Relaxed structures from a DFT study of interstitial Cr in NbO2 (I41/a)

They can include metastable forms and reference structures, such as a clean host or a free molecule. Learned potentials proposed many of the starting structures, and made any amorphous part.

A periodic cell (CrNb32O64, charge +2), relaxed in HSE06 with forces of up to 0.12 eV/Å left:
97
Lattice="-6.8629 -6.8629 -2.9952 -6.8629 6.8629 -2.9952 0 0 -11.981" pbc="T T T"
O -11.994 0.168 -16.483
O -6.998 -5.079 -15.016
Nb -8.683 -2.063 -14.996
O -10.564 -1.781 -14.958
O -7.07 1.748 -15.003
O -10.096 1.635 -14.918
Nb -8.579 -4.986 -13.703
Nb -5.105 4.991 -13.703
Nb -5.104 -1.529 -13.632
Nb -8.549 1.54 -13.645
O -5.175 0.393 -13.479
O -8.551 3.736 -13.482
O -5.118 -3.609 -13.448
Nb -12.004 -1.678 -13.399
O -8.573 -0.383 -13.444
O -12.17 0.401 -13.351
O -8.587 -3.032 -13.265
O -5.164 3.036 -13.272
Nb -8.424 5.186 -12.27
Nb -5.306 -5.157 -12.202
Nb -1.844 -1.688 -12.148
O -7.207 -5.142 -11.986
O -6.54 -1.656 -11.962
O -10.578 -1.641 -11.96
Cr -13.565 -0.075 -12.003
O -7.191 1.678 -12.016
O -3.307 1.658 -12
O -9.949 1.802 -12.013
O -6.481 5.142 -11.957
O -3.76 -1.663 -11.944
Nb -8.404 -1.632 -11.783
Nb -5.277 1.624 -11.746
O -5.126 -3.774 -10.677
O -8.55 3.817 -10.709
Nb -12.006 -1.636 -10.553
O -12.204 0.447 -10.617
O -8.608 -3.134 -10.523
O -8.589 -0.217 -10.475
O -1.63 -0.23 -10.54
O -5.119 3.072 -10.496
O -5.175 0.246 -10.413
Nb -5.094 -1.838 -10.251
Nb -8.584 1.871 -10.27
O -7.058 -4.983 -9.011
Nb -4.92 -4.715 -8.979
O -6.702 -1.769 -9.029
O -10.645 -1.647 -8.981
O -10.213 1.643 -9.05
O -3.067 1.672 -8.988
O -7.01 1.76 -9.027
Nb -8.764 4.758 -9.005
O -6.629 4.844 -8.979
Nb -8.708 -1.685 -8.916
O -3.477 -1.61 -8.923
Nb -5.018 1.685 -8.813
Nb -5.13 -1.861 -7.711
Nb -8.608 1.867 -7.722
O -8.524 -0.16 -7.565
O -8.577 -3.203 -7.518
O -5.123 0.152 -7.495
O -5.104 3.193 -7.457
O -1.43 -0.349 -7.354
O -12.061 0.251 -7.427
Nb -1.756 1.669 -7.371
O -5.158 -3.802 -7.279
O -8.601 3.811 -7.299
Nb -8.426 -1.658 -6.258
Nb -5.341 1.669 -6.201
O -7.219 -5.159 -6.019
O -3.741 -1.789 -5.969
O -10.383 -1.673 -5.98
O -6.515 -1.698 -5.977
O -9.95 1.696 -6.031
O -7.227 1.697 -5.999
O -3.242 1.652 -5.988
O -6.509 5.179 -5.981
Nb -11.863 1.708 -5.818
Nb -8.431 5.165 -5.758
Nb -5.31 -5.185 -5.724
O -8.546 -3.041 -4.699
O -1.443 -0.355 -4.687
O -5.16 3.063 -4.678
Nb -1.75 1.643 -4.636
O -5.16 -3.743 -4.502
O -8.54 -0.388 -4.475
O -5.17 0.36 -4.47
O -8.596 3.643 -4.517
Nb -8.607 1.504 -4.361
Nb -8.587 -4.98 -4.268
Nb -5.167 -1.52 -4.346
Nb -5.126 5.01 -4.256
O -3.607 -1.594 -3.067
O -6.649 -1.746 -2.968
O -3.148 1.755 -3.043
Nb -5.03 2.076 -2.988
O -6.705 5.093 -2.955
O -1.712 -0.16 -1.492

A periodic cell (CrNb32O64, charge +1, net moment 1 μB), relaxed in HSE06:
97
Lattice="-6.8629 -6.8629 -2.9952 -6.8629 6.8629 -2.9952 0 0 -11.981" pbc="T T T"
O -11.992 0.167 -16.483
O -6.995 -5.083 -15.026
Nb -8.696 -2.072 -14.992
O -7.062 1.752 -15.004
O -10.568 -1.773 -14.936
O -10.094 1.613 -14.921
Nb -8.573 -5.003 -13.71
Nb -5.118 4.99 -13.697
Nb -5.116 -1.511 -13.619
Nb -8.546 1.517 -13.644
O -5.106 -3.615 -13.459
O -8.552 -0.367 -13.501
O -5.173 0.408 -13.473
O -8.557 3.741 -13.483
O -8.55 -3.056 -13.291
Nb -12.009 -1.637 -13.313
O -12.203 0.376 -13.337
O -5.162 3.041 -13.264
Nb -8.41 5.181 -12.264
Nb -5.294 -5.152 -12.211
Nb -1.85 -1.697 -12.153
O -7.188 -5.166 -11.99
O -10.494 -1.65 -11.997
O -6.505 -1.669 -11.966
O -7.183 1.697 -12.014
O -3.313 1.665 -11.999
O -9.953 1.798 -12.019
O -6.504 5.146 -11.953
O -3.766 -1.663 -11.939
Nb -8.397 -1.671 -11.767
Nb -5.276 1.646 -11.727
O -5.097 -3.777 -10.687
O -8.577 3.812 -10.704
Nb -11.997 -1.605 -10.627
O -12.228 0.421 -10.607
O -8.616 -3.206 -10.518
O -8.594 -0.155 -10.477
O -1.638 -0.244 -10.545
O -5.123 3.107 -10.478
O -5.184 0.246 -10.41
Nb -5.114 -1.841 -10.25
Nb -8.576 1.869 -10.262
Nb -8.725 -1.684 -9.156
Cr -6.864 -6.855 -8.986
O -7.039 -4.865 -9.01
Nb -4.931 -4.727 -8.977
O -6.715 -1.758 -8.96
O -10.649 -1.65 -8.964
O -10.209 1.629 -9.037
O -3.061 1.657 -9.013
O -6.993 1.765 -9.015
Nb -8.78 4.732 -8.996
O -6.668 4.878 -8.966
O -3.5 -1.624 -8.937
Nb -4.983 1.692 -8.818
Nb -5.133 -1.862 -7.711
Nb -8.594 1.847 -7.724
O -8.524 -0.24 -7.564
O -8.586 -3.098 -7.495
O -5.116 0.161 -7.498
O -5.095 3.214 -7.457
O -1.485 -0.418 -7.368
O -12.07 0.251 -7.429
O -5.131 -3.806 -7.269
Nb -1.711 1.613 -7.345
O -8.609 3.783 -7.287
Nb -8.433 -1.64 -6.247
Nb -5.31 1.677 -6.206
O -7.204 -5.139 -6.02
O -3.757 -1.793 -5.955
O -10.395 -1.658 -5.974
O -6.526 -1.691 -5.959
O -9.942 1.67 -6.035
O -7.202 1.675 -6.007
O -3.215 1.655 -5.975
O -6.52 5.172 -5.983
Nb -11.858 1.703 -5.82
Nb -8.415 5.159 -5.763
Nb -5.298 -5.174 -5.709
O -8.547 -3.035 -4.709
Nb -1.697 1.643 -4.663
O -5.158 3.062 -4.683
O -1.51 -0.375 -4.636
O -5.152 -3.734 -4.489
O -8.536 -0.402 -4.5
O -5.157 0.373 -4.472
O -8.602 3.621 -4.515
Nb -8.592 1.518 -4.354
Nb -8.591 -4.984 -4.277
Nb -5.163 -1.51 -4.329
Nb -5.136 5.009 -4.264
O -3.615 -1.608 -3.052
O -6.647 -1.745 -2.969
O -3.141 1.78 -3.035
Nb -5.012 2.078 -2.982
O -6.713 5.089 -2.948
O -1.716 -0.161 -1.491

A periodic cell (CrNb32O64), relaxed in HSE06 with forces of up to 0.11 eV/Å left:
97
Lattice="-6.8629 -6.8629 -2.9952 -6.8629 6.8629 -2.9952 0 0 -11.981" pbc="T T T"
Nb -12.028 -1.538 -16.621
O -12.044 0.388 -16.484
O -7.035 -5.019 -14.984
O -10.645 -1.672 -15.01
O -10.115 1.622 -14.994
O -7.053 1.719 -14.974
Nb -8.712 -1.688 -14.819
Nb -5.14 -1.874 -13.718
Nb -8.576 1.824 -13.672
O -8.585 -3.216 -13.488
O -5.184 0.232 -13.545
O -5.184 3.168 -13.501
O -8.636 3.759 -13.468
O -8.514 -0.183 -13.435
O -12.021 0.25 -13.431
O -5.117 -3.822 -13.248
Nb -5.278 1.696 -12.254
Nb -8.475 -1.727 -12.166
Nb -1.883 -1.741 -12.163
O -7.197 -5.188 -12.014
O -6.488 -1.745 -11.972
O -3.796 -1.658 -11.983
O -9.926 1.659 -11.969
O -7.188 1.718 -11.962
O -3.274 1.671 -11.965
O -6.564 5.159 -11.967
O -10.383 -1.642 -11.89
Nb -8.46 5.143 -11.877
Nb -5.298 -5.203 -11.759
Nb -11.847 1.69 -11.824
Nb -1.71 1.581 -10.676
O -5.132 3.09 -10.727
O -5.145 -3.787 -10.494
O -8.592 -3.128 -10.49
O -1.763 -0.372 -10.502
O -12.02 0.156 -10.521
O -8.636 3.644 -10.49
Nb -5.216 -1.601 -10.412
O -5.234 0.439 -10.43
Nb -8.584 -5.061 -10.297
O -8.268 -0.386 -10.287
Nb -8.587 1.643 -10.339
Nb -5.124 5.029 -10.281
O -7.049 -5.172 -9.01
O -6.605 -2.055 -8.97
O -3.782 -1.758 -8.999
O -10.669 -1.687 -8.958
Cr -6.547 -0.142 -9.013
O -10.113 1.608 -8.959
O -3.085 1.847 -9.031
O -6.997 1.851 -9.016
Nb -4.934 2.162 -9.006
O -6.727 5.145 -9.023
Nb -8.827 -1.839 -8.838
O -8.231 -0.284 -7.666
Nb -5.175 5.006 -7.726
Nb -5.199 -1.568 -7.568
O -1.788 -0.17 -7.631
O -5.218 0.453 -7.614
Nb -8.605 1.868 -7.649
O -8.583 3.774 -7.589
O -5.111 -3.675 -7.478
O -8.556 -3.288 -7.4
O -12.056 0.373 -7.438
Nb -12.087 -1.509 -7.327
O -5.11 3.074 -7.287
Nb -5.291 -5.196 -6.22
Nb -1.857 -1.664 -6.181
Nb -8.485 -1.745 -6.12
O -7.203 -5.177 -5.974
O -6.51 -1.735 -6.031
O -10.526 -1.64 -6.012
O -3.787 -1.62 -6.03
O -7.208 1.699 -6.028
O -3.274 1.661 -6.015
O -9.967 1.759 -6.038
O -6.53 5.136 -6.017
Nb -8.452 5.144 -5.823
Nb -5.308 1.707 -5.743
O -5.115 -3.824 -4.687
Nb -1.714 1.561 -4.666
O -8.594 -0.352 -4.564
O -8.622 -3.068 -4.526
O -1.696 -0.344 -4.487
O -5.181 0.184 -4.463
O -5.177 3.224 -4.498
O -8.569 3.596 -4.53
Nb -8.587 -5.039 -4.328
Nb -5.147 -1.884 -4.271
Nb -8.589 1.581 -4.322
O -3.552 -1.733 -3.059
Nb -4.993 1.709 -3.11
Nb -5.036 -4.815 -2.983
O -6.737 -1.748 -3.045
O -3.086 1.7 -2.984
O -6.704 5.164 -2.935
O -1.668 -0.208 -1.503

A periodic cell (CrNb32O64), relaxed in HSE06 with forces of up to 0.15 eV/Å left:
97
Lattice="-6.8629 -6.8629 -2.9952 -6.8629 6.8629 -2.9952 0 0 -11.981" pbc="T T T"
Nb -12.006 -1.542 -16.626
O -12.035 0.38 -16.473
O -7.015 -5.034 -14.972
O -10.63 -1.67 -15.009
O -10.114 1.638 -14.992
O -7.064 1.719 -14.969
Nb -8.695 -1.674 -14.81
Nb -5.134 -1.88 -13.718
Nb -8.583 1.829 -13.664
O -8.58 -3.201 -13.489
O -5.203 0.229 -13.54
O -5.179 3.139 -13.493
O -8.624 3.753 -13.452
O -8.517 -0.163 -13.408
O -12.018 0.244 -13.446
O -5.109 -3.825 -13.256
Nb -5.305 1.679 -12.251
Nb -1.86 -1.76 -12.158
Nb -8.446 -1.717 -12.151
O -7.187 -5.175 -12.019
O -6.476 -1.761 -11.979
O -3.773 -1.699 -12.007
O -3.31 1.635 -11.955
O -9.956 1.668 -11.987
O -7.198 1.732 -11.953
O -6.527 5.162 -11.974
O -10.375 -1.641 -11.891
Nb -8.428 5.166 -11.883
Nb -5.316 -5.226 -11.772
Nb -11.852 1.68 -11.828
Nb -1.725 1.592 -10.695
O -5.13 3.088 -10.73
O -5.147 -3.801 -10.5
O -8.597 -3.136 -10.5
O -1.72 -0.384 -10.533
O -12.033 0.147 -10.525
O -8.647 3.701 -10.5
Nb -5.16 -1.686 -10.413
O -5.302 0.422 -10.403
Nb -8.594 -5.057 -10.281
O -8.259 -0.382 -10.283
Nb -8.634 1.692 -10.302
Nb -5.106 5.017 -10.284
O -7.056 -5.171 -9.008
O -6.648 -2.002 -8.97
O -10.656 -1.691 -8.968
O -3.714 -1.685 -9.01
Cr -6.632 -0.067 -9.01
O -3.1 1.824 -9.03
O -7.007 1.875 -9.011
Nb -4.929 2.165 -9.01
O -6.713 5.149 -9.024
O -10.167 1.627 -8.944
Nb -8.81 -1.852 -8.83
O -8.238 -0.265 -7.655
O -1.759 -0.145 -7.658
Nb -8.631 1.898 -7.674
Nb -5.159 5.001 -7.728
Nb -5.143 -1.631 -7.583
O -5.278 0.444 -7.64
O -8.586 3.803 -7.582
O -5.117 -3.68 -7.488
O -8.572 -3.302 -7.38
O -12.058 0.367 -7.446
Nb -12.07 -1.514 -7.331
O -5.098 3.072 -7.293
Nb -5.312 -5.203 -6.223
Nb -1.839 -1.623 -6.177
Nb -8.449 -1.748 -6.119
O -7.213 -5.174 -5.965
O -10.514 -1.655 -6.016
O -6.505 -1.742 -6.028
O -3.766 -1.628 -6.003
O -3.285 1.649 -6.014
O -9.99 1.74 -6.028
O -7.22 1.71 -6.032
O -6.518 5.135 -6.02
Nb -5.334 1.699 -5.757
Nb -8.437 5.14 -5.822
O -5.136 -3.816 -4.695
Nb -1.724 1.561 -4.662
O -8.591 -0.34 -4.57
O -8.565 3.578 -4.556
O -8.617 -3.058 -4.508
O -1.69 -0.332 -4.456
O -5.185 0.177 -4.473
O -5.174 3.215 -4.501
Nb -8.597 -5.041 -4.307
Nb -5.137 -1.881 -4.274
Nb -8.597 1.58 -4.325
Nb -4.996 1.699 -3.132
Nb -5.051 -4.805 -3
O -6.73 -1.734 -3.046
O -3.548 -1.731 -3.043
O -3.104 1.688 -2.973
O -6.673 5.122 -2.936
O -1.667 -0.223 -1.483

A periodic cell (CrNb32O64, charge +3, net moment 1 μB), relaxed in HSE06 with forces of up to 0.15 eV/Å left:
97
Lattice="-6.8629 -6.8629 -2.9952 -6.8629 6.8629 -2.9952 0 0 -11.981" pbc="T T T"
Nb -11.993 -1.728 -16.681
O -11.966 0.209 -16.417
Nb -8.711 -2.094 -14.963
O -10.588 -1.856 -14.981
O -10.081 1.691 -14.929
O -7.078 1.655 -14.921
Nb -8.566 -5.038 -13.691
Nb -5.131 -1.616 -13.652
Nb -8.587 1.492 -13.625
O -5.127 -3.603 -13.453
O -8.585 -0.429 -13.458
O -5.196 3.125 -13.497
O -8.501 3.658 -13.512
O -11.959 0.378 -13.434
O -5.182 0.357 -13.448
O -8.562 -3.084 -13.263
Nb -11.996 -1.715 -13.321
Nb -5.299 -5.113 -12.161
Nb -8.411 5.1 -12.245
Nb -1.876 -1.78 -12.14
Nb -11.891 1.777 -12.132
Nb -5.306 1.806 -12.087
O -7.166 -5.147 -11.954
O -10.489 -1.72 -12
O -6.535 -1.693 -11.992
O -3.77 -1.712 -11.964
O -7.23 1.717 -11.953
O -6.484 5.13 -11.967
O -9.946 1.771 -11.93
O -3.346 1.8 -11.894
Nb -8.413 -1.694 -11.734
O -5.171 0.311 -10.692
O -5.125 -3.738 -10.487
O -8.562 -3.147 -10.474
O -1.659 -0.335 -10.513
O -8.591 -0.228 -10.478
O -11.972 0.437 -10.479
O -5.353 2.993 -10.379
O -8.319 3.849 -10.366
Nb -5.117 -1.638 -10.267
Nb -8.608 1.836 -10.312
O -10.66 -1.713 -9.013
O -6.71 -1.712 -9.022
Nb -4.943 1.261 -8.986
O -7.058 1.557 -8.97
O -3.123 1.614 -9.02
O -10.093 1.793 -8.96
Cr -6.744 3.53 -9.017
O -6.688 5.496 -8.982
O -7.024 -5.145 -8.945
O -3.49 -1.857 -8.935
Nb -8.735 -1.696 -8.892
Nb -5.126 -1.65 -7.729
O -1.728 -0.339 -7.719
O -8.316 3.848 -7.661
Nb -5.147 5.084 -7.673
Nb -8.605 1.857 -7.615
O -5.334 3.059 -7.649
O -5.157 -3.798 -7.495
O -8.609 -3.207 -7.508
O -8.598 -0.18 -7.5
O -12 0.384 -7.547
Nb -12.007 -1.583 -7.34
O -5.161 0.3 -7.316
Nb -1.722 1.608 -7.277
Nb -8.402 -1.701 -6.236
Nb -5.351 -5.149 -6.067
O -3.354 1.804 -6.091
O -7.222 -5.142 -5.973
O -10.483 -1.707 -6.002
O -6.521 -1.746 -6.013
O -3.749 -1.677 -6.009
Nb -1.911 -1.269 -6.009
O -9.96 1.743 -6.02
O -7.238 1.7 -5.995
O -6.514 5.208 -6.022
Nb -11.895 1.735 -5.841
Nb -5.303 1.739 -5.793
Nb -8.412 5.144 -5.756
O -8.572 -3.056 -4.674
Nb -1.77 1.612 -4.718
O -5.142 -3.768 -4.549
O -8.589 -0.425 -4.49
O -5.172 0.195 -4.536
O -5.216 3.282 -4.5
O -8.566 3.579 -4.513
Nb -8.612 -5.013 -4.272
Nb -5.146 -1.817 -4.334
O -1.806 -0.331 -4.297
Nb -8.581 1.479 -4.324
Nb -5.018 1.729 -3.179
O -6.99 -5.121 -3.054
O -6.665 -1.781 -2.997
O -3.607 -1.792 -3.049
O -6.655 5.168 -2.982
O -3.152 1.734 -2.943
O -1.723 -0.226 -1.461

A periodic cell (CrNb32O64, net moment 2 μB), relaxed in HSE06 with forces of up to 0.11 eV/Å left:
97
Lattice="-6.8629 -6.8629 -2.9952 -6.8629 6.8629 -2.9952 0 0 -11.981" pbc="T T T"
Nb -11.849 -1.404 -16.621
O -12.023 0.441 -16.449
Nb -8.659 -2.094 -14.966
O -10.555 -1.711 -14.987
O -10.152 1.605 -14.996
O -6.952 -5.003 -14.946
O -7.163 1.96 -14.814
Nb -8.573 -4.999 -13.706
Nb -5.129 -1.89 -13.684
O -5.184 0.132 -13.562
Nb -8.704 1.406 -13.606
O -8.523 -0.451 -13.451
O -12.08 0.211 -13.474
O -5.047 3.244 -13.506
O -8.914 3.581 -13.496
Cr -6.973 3.592 -13.45
O -8.57 -3.055 -13.254
O -5.119 -3.841 -13.244
Nb -5.18 1.616 -12.25
O -7.225 1.996 -12.166
Nb -8.549 5.167 -12.245
O -6.481 5.001 -12.134
O -7.214 -5.162 -11.993
O -10.408 -1.679 -11.993
O -6.546 -1.732 -12.013
O -3.843 -1.689 -11.963
O -10.008 1.611 -11.973
O -3.274 1.68 -12.024
Nb -1.898 -1.705 -11.931
Nb -11.916 1.69 -11.843
Nb -5.346 -5.158 -11.697
Nb -8.45 -1.704 -11.681
O -5.12 3.032 -10.697
O -8.646 3.826 -10.681
O -5.195 -3.725 -10.465
O -8.573 -3.149 -10.451
O -1.685 -0.175 -10.543
O -12.093 0.144 -10.545
O -5.247 0.398 -10.532
Nb -5.196 -1.507 -10.364
O -8.49 -0.216 -10.447
Nb -5.112 4.955 -10.265
Nb -8.612 1.902 -10.249
O -7.099 -5.178 -9.053
O -6.686 -1.715 -9.055
O -6.734 4.989 -9.051
O -10.631 -1.688 -9.018
O -3.718 -1.647 -9.019
O -10.179 1.664 -8.964
O -3.138 1.761 -8.986
O -7.001 1.876 -8.995
Nb -5.021 2.066 -8.972
Nb -8.715 4.809 -8.946
Nb -8.722 -1.699 -8.826
Nb -5.183 -1.496 -7.651
Nb -8.59 1.896 -7.702
Nb -5.15 4.961 -7.701
O -5.2 -3.652 -7.512
O -8.537 -3.226 -7.492
O -1.717 -0.371 -7.509
O -8.538 -0.147 -7.524
O -5.18 0.393 -7.459
O -12.028 0.365 -7.448
Nb -11.965 -1.527 -7.346
Nb -1.766 1.495 -7.323
O -5.125 3.027 -7.248
O -8.547 3.827 -7.248
Nb -5.288 -5.194 -6.241
Nb -8.361 -1.682 -6.235
O -7.193 -5.179 -5.972
O -3.735 -1.768 -6.044
O -10.409 -1.617 -5.987
O -3.241 1.642 -5.967
O -7.187 1.709 -5.961
O -6.513 5.152 -5.966
O -6.484 -1.685 -5.95
O -9.96 1.769 -5.941
Nb -5.32 1.696 -5.67
Nb -8.426 5.189 -5.659
O -5.121 -3.812 -4.706
O -8.58 -3.04 -4.709
Nb -1.706 1.491 -4.628
O -1.672 -0.404 -4.489
O -8.507 -0.347 -4.477
O -5.078 3.211 -4.451
O -5.134 0.17 -4.418
O -8.548 3.677 -4.434
Nb -8.53 -4.983 -4.288
Nb -5.092 -1.881 -4.264
Nb -8.607 1.534 -4.313
Nb -4.997 -4.779 -2.999
O -6.715 -1.872 -3.02
O -3.509 -1.695 -2.987
Nb -4.964 1.682 -2.978
O -3.049 1.691 -2.981
O -6.566 4.99 -2.893
O -1.667 -0.172 -1.403

A periodic cell (CrNb32O64), relaxed in HSE06 with forces of up to 0.21 eV/Å left:
97
Lattice="-6.8629 -6.8629 -2.9952 -6.8629 6.8629 -2.9952 0 0 -11.981" pbc="T T T"
Nb -11.855 -1.413 -16.617
O -12.025 0.442 -16.456
Nb -8.661 -2.09 -14.96
O -10.559 -1.706 -14.981
O -10.148 1.591 -15.005
O -6.938 -4.986 -14.94
O -7.131 1.932 -14.813
Nb -8.563 -5.003 -13.698
Nb -5.134 -1.883 -13.685
O -5.232 0.161 -13.563
Nb -8.7 1.411 -13.604
O -8.525 -0.452 -13.454
O -12.079 0.205 -13.469
O -5.012 3.252 -13.526
O -8.894 3.58 -13.526
Cr -6.942 3.528 -13.425
O -5.108 -3.826 -13.237
O -8.582 -3.056 -13.244
Nb -8.54 5.162 -12.252
Nb -5.183 1.611 -12.234
O -7.27 1.991 -12.136
O -6.473 4.979 -12.128
O -7.202 -5.162 -11.983
O -10.411 -1.676 -11.987
O -6.546 -1.729 -12.007
O -3.841 -1.666 -11.974
Nb -1.91 -1.689 -11.967
O -10.001 1.613 -11.97
O -3.239 1.687 -12.014
Nb -11.907 1.688 -11.853
Nb -5.331 -5.162 -11.7
Nb -8.451 -1.704 -11.682
O -5.117 3.034 -10.703
O -8.659 3.827 -10.682
O -5.18 -3.725 -10.464
O -1.67 -0.172 -10.548
O -12.088 0.144 -10.544
O -5.213 0.392 -10.494
O -8.569 -3.151 -10.444
Nb -5.197 -1.503 -10.354
O -8.496 -0.215 -10.437
Nb -8.614 1.902 -10.25
Nb -5.113 4.957 -10.263
O -7.09 -5.175 -9.056
O -10.647 -1.699 -8.999
O -6.686 -1.713 -9.033
O -3.709 -1.653 -9.02
O -10.18 1.665 -8.955
O -3.13 1.764 -8.976
O -6.998 1.878 -8.992
Nb -5.018 2.06 -8.985
Nb -8.715 4.806 -8.95
O -6.736 4.983 -9.044
Nb -8.735 -1.698 -8.834
Nb -5.175 -1.507 -7.654
Nb -8.587 1.898 -7.701
Nb -5.153 4.962 -7.704
O -5.184 -3.649 -7.514
O -8.551 -3.225 -7.488
O -1.708 -0.377 -7.51
O -8.543 -0.152 -7.521
O -12.044 0.368 -7.451
O -5.166 0.394 -7.46
Nb -11.987 -1.51 -7.339
Nb -1.758 1.49 -7.33
O -5.116 3.022 -7.261
O -8.56 3.83 -7.252
Nb -5.284 -5.19 -6.249
Nb -8.365 -1.684 -6.234
O -7.191 -5.167 -5.981
O -3.74 -1.75 -6.02
O -6.487 -1.692 -5.958
O -10.427 -1.618 -6.007
O -3.234 1.641 -5.976
O -7.179 1.712 -5.973
O -6.516 5.152 -5.974
O -9.957 1.768 -5.944
Nb -5.302 1.683 -5.705
Nb -8.424 5.191 -5.657
O -5.12 -3.811 -4.702
O -8.607 -3.033 -4.709
Nb -1.689 1.494 -4.639
O -1.67 -0.393 -4.495
O -8.509 -0.347 -4.483
O -5.146 3.179 -4.469
O -5.22 0.192 -4.418
O -8.562 3.665 -4.43
Nb -8.523 -4.971 -4.269
Nb -5.097 -1.887 -4.263
Nb -8.6 1.536 -4.319
Nb -4.996 -4.772 -2.992
O -6.719 -1.882 -3.022
O -3.521 -1.666 -2.989
Nb -4.938 1.69 -2.995
O -3.064 1.679 -2.987
O -6.569 4.963 -2.877
O -1.663 -0.151 -1.402

A periodic cell (CrNb32O64, charge +6), relaxed in DD-RSH-CAM with forces of up to 0.11 eV/Å left:
97
Lattice="-6.8629 -6.8629 -2.9952 -6.8629 6.8629 -2.9952 0 0 -11.981" pbc="T T T"
Nb -11.986 -1.616 -16.605
O -12.309 0.432 -16.622
Nb -8.713 -1.704 -15.193
O -7.129 -4.776 -14.991
O -10.681 -1.645 -14.966
O -10.228 1.616 -15.04
O -7.009 1.736 -15.004
Nb -8.798 4.696 -14.98
Nb -5.161 -1.816 -13.699
Nb -8.602 1.8 -13.694
O -8.587 -0.32 -13.469
O -8.618 -3.069 -13.438
O -5.11 0.214 -13.448
O -12.112 0.266 -13.439
O -5.122 3.24 -13.449
O -5.171 -3.775 -13.275
O -8.594 3.748 -13.292
Nb -8.44 -1.698 -12.184
Nb -5.314 1.712 -12.126
O -7.243 -5.113 -12.003
O -3.764 -1.822 -11.958
O -10.538 -1.729 -11.954
Cr -0.215 0.14 -11.986
O -9.991 1.676 -12.039
O -7.194 1.685 -11.968
O -3.156 1.743 -11.957
O -6.519 5.174 -11.998
O -6.559 -1.701 -11.926
Nb -5.28 -5.175 -11.784
Nb -11.875 1.692 -11.816
Nb -8.435 5.15 -11.776
O -1.568 -0.39 -10.602
Nb -1.681 1.599 -10.612
O -5.187 -3.755 -10.488
O -8.61 -3.008 -10.459
O -8.622 -0.379 -10.459
O -12.036 0.173 -10.455
O -8.613 3.624 -10.514
O -5.125 0.332 -10.427
O -5.158 3.09 -10.411
Nb -8.582 -5.029 -10.31
Nb -5.167 -1.689 -10.315
Nb -8.625 1.627 -10.339
Nb -5.175 5.11 -10.328
O -3.62 -1.642 -9.061
O -7.072 -5.091 -9.039
O -6.641 -1.672 -8.97
O -7.105 1.679 -9.011
Nb -4.984 1.712 -9.016
O -3.087 1.698 -9.021
O -10.667 -1.695 -8.942
Nb -8.759 -1.699 -8.94
O -10.135 1.627 -8.906
O -6.688 5.095 -8.926
Nb -8.576 1.705 -7.661
Nb -5.177 5.043 -7.657
Nb -8.584 -5.097 -7.641
O -8.579 -3.086 -7.567
Nb -5.125 -1.615 -7.633
O -8.601 -0.306 -7.561
O -5.139 -3.621 -7.464
O -1.718 -0.163 -7.516
O -5.131 0.396 -7.503
O -5.142 3.02 -7.508
O -8.57 3.752 -7.488
Nb -12.038 -1.605 -7.337
O -12.295 0.376 -7.299
Nb -5.299 -5.136 -6.199
Nb -1.88 -1.688 -6.155
Nb -8.468 5.188 -6.197
O -10.518 -1.678 -6.051
O -7.23 -5.162 -5.981
O -6.531 -1.678 -6.016
O -7.181 1.717 -6.048
O -3.226 1.749 -6.015
O -9.995 1.813 -6.016
O -6.527 5.128 -5.962
O -3.765 -1.672 -5.934
Nb -8.427 -1.695 -5.833
Nb -5.311 1.711 -5.778
O -5.146 -3.757 -4.674
O -8.578 3.775 -4.694
O -8.648 -3.202 -4.537
O -1.652 -0.253 -4.535
O -8.625 -0.195 -4.52
O -5.167 0.33 -4.499
O -5.151 3.11 -4.51
Nb -5.152 -1.808 -4.283
Nb -8.588 1.818 -4.268
Nb -4.96 -4.742 -2.985
O -6.736 -1.716 -2.962
O -3.076 1.661 -3.004
O -6.685 4.997 -2.977
O -3.541 -1.637 -2.947
Nb -5.031 1.717 -2.784
O -1.551 -0.439 -1.406
Nb -1.712 1.604 -1.386
